cubic Cs2InGaBr6 (space group Fm-3m) by r2SCAN+rVV10 → net magnetic moment μ 0.00 μB per atom
monoclinic Sr2GdOsO6 (space group C2/m) by r²SCAN → net magnetic moment μ 0.00 μB per atom
tetragonal TiPdSb4 (space group I422) by r²SCAN → net magnetic moment μ 0.00 μB per atom
tetragonal CsBaBi (space group P4/nmm) by r2SCAN+rVV10 → net magnetic moment μ 0.00 μB per atom
orthorhombic Cu2MnO3 (space group Cmc2_1) by r²SCAN → net magnetic moment μ 0.50 μB per atom
trigonal Rb2PaF6 (space group P-31m) by r²SCAN (remark: the magnetic order is undecided) → net magnetic moment μ 0.11 μB per atom
hexagonal ThAu2 (space group P6/mmm) by r²SCAN → net magnetic moment μ 0.00 μB per atom
triclinic K2AgBSe4 (space group P-1) by r2SCAN+rVV10 → net magnetic moment μ 0.00 μB per atom
tetragonal YPd5Al2 (space group I4/mmm) by r²SCAN → net magnetic moment μ 0.00 μB per atom
trigonal BaZnO2 (space group P3_221) by HSE06 → net magnetic moment μ 0.00 μB per atom
Ac3ScTe6 (space group R-3c) by r2SCAN+D4 → net magnetic moment μ 0.00 μB per atom
rhombohedral PH3Cl2 (space group R-3m) by r2SCAN+D4 → net magnetic moment μ 0.00 μB per atom
27R-SiC (space group R3m) by r²SCAN → net magnetic moment μ 0.00 μB per atom
hexagonal TiWFe2B2 (space group P-62m) by r²SCAN → net magnetic moment μ 0.11 μB per atom
monoclinic C2N2SBr2 (space group P2_1/m) by r2SCAN+D4 → net magnetic moment μ 0.00 μB per atom
orthorhombic Cu13Ti5Se16 (space group Pmm2) by r2SCAN+rVV10 (remark: the magnetic order is undecided) → net magnetic moment μ 0.03 μB per atom
orthorhombic AgReS4 (space group I222) by r2SCAN+rVV10 → net magnetic moment μ 0.00 μB per atom
9R-BaRuO3 (space group R-3m) by PBE → net magnetic moment μ 0.00 μB per atom [measured: BaRuO3 (3C cubic perovskite, Pm-3m): saturation moment per atom = 0.16 μB]
monoclinic Na4Zr5S11 (space group P2/m) by PBEsol → net magnetic moment μ 0.00 μB per atom
tetragonal V7Ru (space group P4/mmm) by PBEsol → net magnetic moment μ 0.00 μB per atom
CePd4In3 (space group P4/mmm) by PBE → net magnetic moment μ 0.10 μB per atom
rhombohedral CoRhO2 (space group R-3m) by r²SCAN → net magnetic moment μ 0.00 μB per atom
cubic BaAu2 (space group Fd-3m) by PBE → net magnetic moment μ 0.00 μB per atom
rhombohedral CaCO3 (space group R3m) by r²SCAN → net magnetic moment μ 0.00 μB per atom
tetragonal CsTi2AsTe2 (space group P4/mmm) by r²SCAN (remark: the magnetic order is undecided) → net magnetic moment μ 0.33 μB per atom
tetragonal Zn4AsPI2 (space group I-4) by HSEsol → net magnetic moment μ 0.00 μB per atom
tetragonal LiGaTe2 (space group P-42c) by r2SCAN+D4 → net magnetic moment μ 0.00 μB per atom
tetragonal Pb2InBr3Cl2 (space group I4cm) by r2SCAN+rVV10 → net magnetic moment μ 0.00 μB per atom
tetragonal Ca2Y2Sn2O (space group I4/mmm) by r2SCAN+rVV10 → net magnetic moment μ 0.00 μB per atom
orthorhombic NaCuF4 (space group Cmc2_1) by r2SCAN+rVV10 → net magnetic moment μ 0.00 μB per atom
rhombohedral HoMo6S8 (space group R-3) by r²SCAN (remark: 4f moments left out) → net magnetic moment μ 0.00 μB per atom
Co3As2O6 (space group I-43m) by r2SCAN+U → net magnetic moment μ 0.00 μB per atom